Calculations on AgMg2InTe4 (space group I-4) with hybrid DFT (HSE06) yield a calculated band gap of 1.9 eV.

With hybrid DFT (HSE06), we obtain for Cs₂₀P₆TeCl₁₄ (space group P3̄, #147) a calculated band gap of 1.4 eV.

Calculations on Y3ThH6 (space group R-3m) with r2SCANh yield a calculated band gap of 0.0 eV.

With r2SCAN+rVV10, we obtain for ScS2 (space group P2) a calculated band gap of 1.0 eV.

Calculations on the tantalum rhodium silicide TaRh₃Si (space group P6₃/mmc, #194) with DFT (r2SCAN) yield a calculated band gap of 0.0 eV.

With hybrid DFT (HSE06), we obtain for the bismuth protactinium plutonium oxide BiPaPuO₆ (space group C2/m, #12) a calculated band gap of 3.0 eV.

Calculations on the manganese titanium iridium oxide MnTiIrO₆ (space group Cmm2, #35) with r2SCAN+U yield a calculated band gap of 0.0 eV.

With hybrid DFT (HSE06), we obtain for Au3AlO4 (space group Cmmm) a calculated band gap of 0.9 eV.

Calculations on aluminum orthophosphate (space group Cmcm, #63) with DD-RSH-CAM yield a calculated band gap of 9.7 eV. Experiment gives AlPO4 (phase not stated) an optical gap of 8.1 eV.

Calculations on the yttrium copper oxide YCu₃O₃ (space group P2/c, #13) with hybrid DFT (HSE06) yield a calculated band gap of 1.7 eV.

Calculations on (C2H5ON)(As4O6) (space group P-1) with HSE06+D3 yield a calculated band gap of 5.2 eV.

With hybrid DFT (HSE06), we obtain for NaCoO2 (space group Pna21) a calculated band gap of 3.0 eV.

Calculations on Ag2CdGeO4 (space group I-4) with DFT (r2SCAN) yield a calculated band gap of 0.1 eV.

With hybrid DFT (HSE06), we obtain for CaScIO₆ (space group P3̄1c, #163) a calculated band gap of 4.8 eV.

With r2SCAN+U, we obtain for the nickel manganese oxide NiMnO₃ (space group Pnnm, #58) a calculated band gap of 1.5 eV. In experiments on NiMnO3 (rhombohedral, R-3), the band gap is 2.2 eV (nanostructure, UV-visible absorption).

With r2SCAN+rVV10, we obtain for LiGaGe-type lithium zinc antimonide a calculated band gap of 0.8 eV.

With hybrid DFT (HSE06), we obtain for Sr₃As₄O₁₂Br₂ (space group P3̄, #147) a calculated band gap of 4.6 eV.

Calculations on intermetallic Mn₄AgAl₃ (space group P4/mmm, #123) with DFT-PBEsol yield a calculated band gap of 0.0 eV.

With hybrid DFT (HSE06), we obtain for Rb₁₂GaGe₄TaS₁₈ (space group Cm, #8) a calculated band gap of 1.8 eV.

Calculations on ordered Sr₀.₅Ca₀.₅HfTa₂O₆ (space group P2₁/m, #11) with r2SCANh yield a calculated band gap of 0.2 eV.

Calculations on Ca2C (space group C2/m) (no spin) with DFT (r2SCAN) yield a calculated band gap of 0.0 eV.

Calculations on ScZrO₂N (space group Ibca, #73) with hybrid DFT (HSE06) yield a calculated band gap of 3.6 eV.

Calculations on Pd₅C₃Bi (space group Cm, #8) with DFT (r2SCAN) yield a calculated band gap of 0.0 eV.

With hybrid DFT (HSE06), we obtain for the sodium ruthenium oxide Na₃RuO₄ (space group P2/c, #13) a calculated band gap of 2.9 eV.

Calculations on the tin molybdenum selenide SnMoSe₅ (space group Pca2₁, #29) with r2SCAN+rVV10 yield a calculated band gap of 0.5 eV.

With r2SCAN+U, we obtain for SrCa5Mn2As2F10 (space group R-3m) a calculated band gap of 1.3 eV.

Calculations on the titanium vanadium nitride Ti₃VN₄ (space group Cmmm, #65) with DFT (r2SCAN) yield a calculated band gap of 0.0 eV.

Calculations on BaGe₂O₄ (space group R3̄, #148) with DFT (r2SCAN) yield a calculated band gap of 2.8 eV.

Calculations on Mn₆O₆TeF₆ (space group R3̄, #148) with hybrid DFT (HSE06) yield a calculated band gap of 3.3 eV.

With GW (G₀W₀@r2SCAN), we obtain for BaTiS3 (space group Cc) (start: r²SCAN) a calculated band gap of 1.5 eV. In the lab, BaTiS3 (quasi-1D hexagonal, P63cm) shows a band gap of 0.28 eV (optical absorption).

Calculations on LISe (space group R3̄m, #166) with hybrid DFT (HSE06) yield a calculated band gap of 1.6 eV. In experiments on LiInSe2 (orthorhombic, Pna21), the band gap is 2.86 eV (direct).

With DFT (r2SCAN), we obtain for intermetallic Mn₂IrAl (space group P4/mmm, #123) a calculated band gap of 0.0 eV.